* monoclinic SnPt₃S₂Se₆ (space group No. 10), 2D sheet, 2 layers: PBE+D3(BJ) VBM depth below vacuum 5.27 eV
* cubic SrTiO3 (space group Pm-3m), neutral O interstitial, 40-atom cell, from the pure elements: PBEsol (remark: doubtful: it includes the strain energy of another functional's geometry) defect formation energy 4.09 eV
* trigonal In₉Al₂GaSe₁₂ (space group No. 157): rev-vdW-DF2 (remark: doubtful: it includes the strain energy of another functional's geometry) ΔEf -0.51 eV atom⁻¹
* tetragonal PtAu (space group No. 123): SevenNet-l3i5 (machine-learned potential) B0 194 GPa
* SnSi3CGe3 (space group Cm), (010) surface, 5.7 Å film: PBE workfunction 4.75 eV
* Ga3AlAs2Bi2 (space group Cm), (010) surface, 10.8 Å film: PBE+D3 electron affinity 4.07 eV
* galena (PbS) (space group No. 225), V_S[0] center, 32-atom cell, S-rich: MACE-MPA-0 (machine-learned potential) defect formation energy 2.09 eV
* SiGe7 (space group P-43m): PBE GH 47.16 GPa, Young's modulus (Voigt–Reuss–Hill average) 112.9 GPa, ΔH_mix from the Fd3̄m end members Si and Ge 9.571 meV per atom, Poisson's ratio (Hill) 0.197, empirically estimated Vickers hardness 7.121 GPa, speed of sound (longitudinal, polycrystalline) 5.138 km/s
* Pt2GeSi (space group Pmc21): PBEsol a 3.665 Å, b-axis lattice constant 6.011 Å, c lattice constant 5.650 Å
* rhombohedral Hg₂AsI (space group No. 160): r²SCAN+D4 N(E) within ~0.2 eV of EF 0.056 states/eV per atom
* orthorhombic Ta₂O₅ (space group No. 59): PBEsol a 3.848 Å, b-axis lattice constant 13.00 Å, c lattice constant 3.874 Å, ρ 7.571 g/cc, average nearest-neighbor distance ⟨dNN⟩ 1.922 Å, minimum interatomic distance 1.892 Å [lab value: Ta2O5 (orthorhombic): density 8.02 g/cm³ (theoretical density)]
* tetragonal SiGeC₂ (space group No. 115): r²SCAN+D3(BJ) cell volume per atom 11.1 Å3/atom
* orthorhombic AuAg₇ (space group No. 25), V_Ag[0] center (site 1 of 7), 32-atom cell: PBEsol N(E) within ~0.4 eV of EF 0.271 states/eV per atom
* CdZnO₂, (112̄0) slab, about 8 Å thick (on the ordered crystal's own axes): HSE06@PBE calculated direct gap Eg,dir 2.110 eV
* alpha-ThSi₂(110) slab, 4.3 Å film: MACE-MPA-0 (machine-learned potential) γ_surf 1.11 J/m2
* orthorhombic Cd₂ZnSeTe₂(010) slab (space group No. 44), 8.7 Å film: PBE0@PBE calculated direct gap Eg,dir 2.695 eV
* orthorhombic CaZrSi₂(010) slab (space group No. 38), 6.1 Å film: r2SCAN (remark: doubtful: it includes the strain energy of another functional's geometry) γ_surf 1.61 J/m2
* Ge2SSe (space group Pmc21), sheet, 1 layer: HSE06@PBE electron affinity 3.10 eV
* 2H-SiC(112̄0) slab (space group No. 186), 7.7 Å film, hydrogen-capped: PBE+D3(BJ) calculated Eg 3.13 eV [lab value: bulk SiC (P63mc): band gap 3.33 eV (optical)]
* tetragonal SnGe₅N₈ (space group No. 82): PBEsol GH 83.08 GPa, Young's modulus (Voigt–Reuss–Hill average) 213.7 GPa, highest Γ-point phonon frequency of the simulation cell 837.0 1/cm, energy of mixing ΔE_mix (reference states: Sn₃N₄ and Ge₃N₄, both in space group I4̄3d) 27.41 meV per atom, Poisson's ratio (Hill) 0.286, empirically estimated Vickers hardness 12.55 GPa
* trigonal NiCuAl₃(112̄0) slab (space group No. 164), 8.1 Å film: LDA (remark: doubtful: it includes the strain energy of another functional's geometry) γ_surf 1.64 J/m2
* monoclinic Ge₃Sb₂SeS₂Te₃ (space group No. 8): HSE06 calculated Eg 0.62 eV
* tetragonal WO3 (space group P4/ncc), (100) surface, 10.5 Å film: PBEsol calculated Eg 1.45 eV [lab value: WO3 (P21/c): band gap 2.7 eV (n-type)]
* monoclinic Nb₄MnC₂S₄ (space group No. 10): HSE06 largest atomic spin magnetic moment 3.994 μB